DFT results

crystal  space group  system  experiment  theory  remark  result
AlZn3Ti4  Pmmm  -  -  DFT-r2SCAN  -  density 5.53 g/cm³; energy above competing phases -1 meV/atom; cohesive energy 3.65 eV/atom; states at Fermi level 0.46 per eV per atom
InCu2O4  C2/m  -  -  DFT-r2SCAN  -  largest atomic moment 0.33 μB; magnetisation 0.00 T; size of the spin polarisation at Fermi level 0.00 %; lead of parallel spins over the best other order -12 meV per magnetic atom
InMg2AgS4  Pmn21  -  -  G₀W₀@r²SCAN (with r²SCAN's spin-orbit coupling added)  -  calculated least direct gap by G0W0 with spin-orbit coupling 3.29 eV; calculated excess of the least direct gap over the band gap by G0W0 with spin-orbit coupling 0.00 eV
Sr2TiRuO6  C2/m  -  -  DFT-r2SCAN  -  energy of formation -2.77 eV per atom
Sn3Se4  R-3m  -  -  r²SCAN+rVV10  -  shear modulus 14 GPa; Young's modulus 37 GPa
Ni3Er4Si(001) surface  Pmm2  -  -  DFT-r2SCAN  -  adsorption energy of whole NH3 in r2SCAN -0.84 eV
GaVCo2  Fm-3m  -  -  DFT-r2SCAN  -  density 8.47 g/cm³; energy above competing phases -101 meV/atom; cohesive energy 4.56 eV/atom; states at Fermi level 0.28 per eV per atom
tetragonal silicon(IV) sulfide  I-42d  Nb incorporated on the Si sublattice (NbSi)  -  the study of a defect in DD-RSH-CAM (with r²SCAN's lattice and size correction)  -  defect's donor level by DD-RSH-CAM, below the conduction-band bottom 3.21 eV; defect's acceptor level by DD-RSH-CAM, above the valence-band top 3.24 eV; defect's deepest level by DD-RSH-CAM, from the nearer band edge 1.78 eV
Co13Fe2(40-1) surface  C2/m  -  -  DFT-r2SCAN  -  work function 4.70 eV
Pb2GeO4  P42/mbc  -  -  r²SCAN+rVV10  -  density 8.51 g/cm³; energy above competing phases 31 meV/atom; cohesive energy 4.61 eV/atom
Ra4Zr3O10  I4/mmm  -  -  DFT-r2SCAN  -  calculated band gap 3.71 eV
perovskite samarium scandium oxide  -  -  -  r²SCAN+rVV10  -  shear modulus 91 GPa; Young's modulus 234 GPa
Y3Si3O10F  P21/c  -  -  DFT-r2SCAN  -  net moment 0.00 μB per atom
AlCu9Sr2(001) surface  Cmmm  -  -  DFT-r2SCAN  -  adsorption energy of whole H2O in r2SCAN -0.69 eV
SrCuScSe3  Cmcm  -  -  DFT-HSE06  -  calculated least direct gap 1.82 eV; calculated band gap with spin-orbit coupling 1.46 eV
Ga2GeO5(100) surface  P-1  -  -  DFT-r2SCAN  -  surface energy 0.93 J/m²
W2AlB2  Cmmm  -  -  DFT-r2SCAN  with spin-orbit coupling  energy above competing phases 51 meV/atom
GdGaO3  Pnma  -  -  the RPA on formation and cohesion (on r²SCAN's orbitals)  -  formation energy by the RPA -2.98 eV per atom
perite (BiPbO2Cl)  -  -  optical gap = 2.45 eV (at an unstated temperature, by diffuse reflectance, on a powder)  G₀W₀@r²SCAN  -  calculated band gap by G0W0 3.41 eV
Nb6Ta3Ti  P21/m  -  -  DFT-r2SCAN  the magnetic order is undecided  net moment 0.00 μB per atom
BaRh2P2  I4/mmm  -  -  DFT-r2SCAN  -  density 6.79 g/cm³; energy above competing phases -96 meV/atom; cohesive energy 5.03 eV/atom; states at Fermi level 0.65 per eV per atom
Ba3MgNb2O9  P-3m1  -  density = 6.236 g/cm³ (1:2 ordered hexagonal perovskite, theoretical density from lattice parameters)  DFT-r2SCAN  -  density 6.19 g/cm³; energy above competing phases -57 meV/atom; cohesive energy 6.28 eV/atom
La5BaSe8  I-4  face: (0 0 1)  -  r²SCAN+rVV10, with faces that a learned potential relaxed and DFT didn't  -  formation energy of a 5 nm particle, from slabs that a learned potential relaxed and DFT didn't -2.180 eV per atom
CuPd6Te(001) surface  C2/m  -  -  DFT-r2SCAN  -  work function 4.66 eV
Ir5Ru2(10-14) surface  R-3m  -  -  DFT-r2SCAN  -  work function 5.30 eV
CaGeSe2  R-3m  -  -  the study of doping limits (r²SCAN+rVV10, against HSE06's band edges)  -  p-type doping limit above the valence-band top 0.12 eV; n-type doping limit below the conduction-band bottom 1.358 eV
zinc-blende beryllium telluride(110) surface  -  -  -  r²SCAN+rVV10  -  semilocal ionisation energy 5.43 eV; semilocal electron affinity 3.14 eV
pyrite-type platinum dibismuthide  Pa-3  -  volume = 25.09 Å³/atom (diffraction)  r²SCAN+rVV10  -  volume 25.4 Å³ per atom
InPd3Ti(110) surface  P4/mmm  -  -  DFT-r2SCAN  on (110), O next to Ti, H to Pd  barrier to splitting adsorbed H2O in r2SCAN 0.06 eV; transition-state energy for splitting H2O in r2SCAN -1.028 eV
BeZn3S4  R3m  O incorporated on the S sublattice (OS)  -  r²SCAN, against HSE06's band edges  -  defect's acceptor level, above the valence-band top 3.59 eV; defect's deepest level, from the nearer band edge 0.24 eV
scheelite-type europium(II) molybdate  -  -  -  r²SCAN+U  -  density 6.28 g/cm³; energy above competing phases -62 meV/atom; states at Fermi level 0.52 per eV per atom
TiPb3O6  C2/m  -  -  DFT-HSE06  -  calculated band gap 1.95 eV